rutile-type iridium dioxide, uniaxial [001] strain of -1% by SCAN => volume 10.6 Å³/atom [measured: unstrained IrO2 (P42/mnm): volume 10.68 Å³/atom (diffraction)]
cobalt triantimonide (CoSb3) (space group Im-3) by PBE => density 7.436 g/cm³, mean distance to the nearest neighbour 2.542 Å, lattice constant a 9.117 Å, mean distance from the Co site to its 6 nearest neighbours 2.542 Å [measured: density 7.64 g/cm³ (skutterudite), a = 9.032 Å (powder, 300 K, synchrotron X-ray diffraction)]
LiV3Mn2O8 (space group C2/m) by r2SCAN => largest spin moment on one atom 4.410 μB
Cu2InAlO5 (space group P63/mmc) by r2SCAN+D4 => theoretical band gap 0.00 eV
KLaHfSnO6 (space group P4mm), biaxially strained by +3.6% in the (001) plane by PBEsol => energy relative to the unstrained cell 32.47 meV/atom, mean in-plane stress, positive in tension 10.38 GPa
rock-salt germanium monoselenide by LDA => shear modulus (Hill average) 53.78 GPa, Young's modulus (Hill average) 128.5 GPa, elastic constant C11 196.0 GPa, elastic constant C12 7.22 GPa, elastic constant C44 36.22 GPa, Poisson's ratio (Hill average) 0.195
Ag3Al5 (space group Amm2) by EAM (force field) (remark: without LO-TO splitting) => highest zone-center phonon 271 cm-1
beta-Si3N4 (space group P63/m) by PET-OMat-S+D3(BJ) (machine-learned potential) => energy relative to the P31c structure 0.82 meV/atom
LiKF2 (space group P4/mmm) by PBE => volume 15.7 Å³/atom
TaPbSe2 (space group P-6m2), under uniaxial strain of -3% in the [11-20] direction, other dimensions fixed by r2SCAN => density of states within about 0.2 eV of the Fermi level 0.389 states/eV per atom, mean Fermi velocity 5.465 10⁵ m/s, uniaxial stress, positive in tension -4.425 GPa
tetragonal hafnia, biaxially strained by -2% in the (001) plane by PBE => volume 10.9 Å³/atom [measured: unstrained HfO2 (P21/c): volume 11.53 Å³/atom (diffraction)]
In2Ga2AlP5 (space group F222) by r2SCAN => volume 22.3 Å³/atom
CoCdSb2S2 (space group Pm) by PET-OMat-S (machine-learned potential) => bulk modulus 73 GPa
HfSSe (space group P-3m1), P-3m1 ordering, 38% unlike pairs by PBE+D3(BJ) => formation energy -1.51 eV/atom
GePN3 (space group Amm2) by LDA => lowest optical phonon at the zone centre (negative if imaginary) -108.7 cm⁻¹
MnFePd6 (space group P4/mmm), lattice fixed to that of MnFeNi6 by PBE => magnetic moment 1.02 μB/atom
VFeP2S6 (space group C2), at 4 GPa by PBEsol => largest spin moment on one atom 2.854 μB
MgCdGe (space group I-4m2) by PBE => density of states within about 0.2 eV of the Fermi level 0.461 states/eV per atom, mean Fermi velocity 8.500 10⁵ m/s
Ca4SbNbS8 (space group C2/m) by revPBE => density of states within about 0.4 eV of the Fermi level 0.208 states/eV per atom
Ti2NbVO8 (space group Pmmm) by PBE => volume 10.9 Å³/atom
CoAuSn8 (space group C222), on the lattice of PdAuSn8 by PBEsol => density of states within about 0.2 eV of the Fermi level 0.405 states/eV per atom
TaSbO5 (space group I4mm) by PBE (remark: doubtful) => hole mass (harmonic mean over directions) 1.491 m_e
InAlPAs (space group R3m), biaxially strained by -2% in the (10-10) plane by HSE06@PBE => theoretical smallest direct gap 1.552 eV
SnSeO4 (space group Pnma), lattice fixed to that of SnSO4 by r2SCAN+rVV10 => theoretical band gap 3.30 eV